First-principles data

1. GeSe, 2D form: GGA-PBE ionization potential 4.52 eV
2. HfSiO$_{4}$ in Fmmm, No. 69, [010] axis strained uniaxially by -0.8%: r²SCAN mean electron mass 0.75 electron masses
3. ilmenite-type MgSnO3 in R-3, at 2.5 GPa: GGA-PBEsol volume 11.2 Å³ per atom
4. rocksalt GeS: MS2 (remark: doubtful: it includes the strain energy of another functional's geometry) energy relative to the Pnma structure 67.90 meV/atom
5. Mg$_{5}$ZnO$_{6}$ in Cmmm, No. 65, P = 7.5 GPa: optB88-vdW (remark: doubtful: the cell may not be fully relaxed) calculated band gap 2.89 eV
6. KLaZr$_{2}$O$_{6}$ in I$\bar{4}$2m, No. 121: MACE-MPA-0 (machine-learned potential) volume 14.3 Å³ per atom
7. TaCr$_{5}$N$_{6}$ in Cm, No. 8, spin-polarized, FM: GGA-PBE lattice constant a 7.081 Å, lattice constant b 2.744 Å, lattice constant c 10.94 Å, density 8.405 g/cm³, mean distance to the nearest neighbour 2.012 Å, β of the conventional cell 102.5 °
8. wurtzite GaAs in P63mc, at 2 GPa: GFN1-xTB (tight binding) lowest optical phonon at the zone centre (negative if imaginary) 43.35 cm⁻¹
9. BaH$_{2}$ in P4$_{2}$/mnm, No. 136: GGA-PBEsol volume 24.2 Å³ per atom [expt.: BaH2 (Pnma): volume 18.54 Å³/atom (diffraction)]
10. Pb$_{2}$SSe in R$\bar{3}$m, No. 166, biaxially strained by +1.5% in the (0001) plane, cell otherwise fixed: r²SCAN calculated smallest direct gap 0.769 eV [expt.: unstrained PbS0.5Se0.5 (alloy, Fm-3m): band gap 0.33 eV (300 K)]
11. CuInO$_{2}$ in Pna2$_{1}$, No. 33, P = 8 GPa: PET-OMAD-S (machine-learned potential) enthalpy relative to the P4mm structure -86.96 meV/atom
12. Sr2ZrRuO6 in Amm2, at 2 GPa: CHGNet 0.3.0 (machine-learned potential) volume 13.5 Å³ per atom
13. Hf$_{3}$Zr$_{2}$S$_{5}$Te$_{5}$ in P3m1, No. 156, (0001) biaxial strain, ε = +1.5%: r²SCAN+D3(BJ) volume 27.0 Å³ per atom
14. CsInMn$_{2}$F$_{10}$ in Pmma, No. 51: PBE+U net moment 0.57 μB per atom
15. HfO$_{2}$ in P$\bar{3}$m1, No. 164: HSE06@PBE calculated band gap 6.30 eV [expt.: HfO2 (phase not stated): band gap 5.6 eV]
16. CdP$_{2}$ in Pna2$_{1}$, No. 33: GGA-PBE volume 23.9 Å³ per atom [expt.: volume 23.07 Å³/atom (diffraction)]
17. W$_{3}$S$_{4}$Se$_{2}$, 2D form, -1.5% uniaxial strain along the shortest lattice vector: GGA-PBE (remark: doubtful) electron affinity 3.26 eV
18. MgPb in P-6m2: revTPSS volume 26.2 Å³ per atom
19. Mn3CoCu2Al6 in P4/mmm, at 10 GPa: GGA-PBEsol calculated band gap 0.00 eV
20. CuGaCl4 in Cmmm, at 4 GPa: GGA-PBEsol (remark: doubtful) hole mass (harmonic mean over directions) 1.895 m_e
21. Sn in R-3: TPSS density of states within about 0.2 eV of the Fermi level 0.187 states/eV per atom
22. InGaSe$_{2}$ in P4/mmm, No. 123: GGA-PBEsol (remark: doubtful) mean Fermi velocity 8.112 10⁵ m/s
23. Sc2O3 in Pna21: r²SCAN+rVV10 volume 12.2 Å³ per atom [expt.: Sc2O3 (Ia-3): volume 11.96 Å³/atom (diffraction)]
24. KSrHfBiO$_{6}$ in F$\bar{4}$3m, No. 216, (001) biaxial strain, ε = +2.25%: vdW-DF-cx volume 15.0 Å³ per atom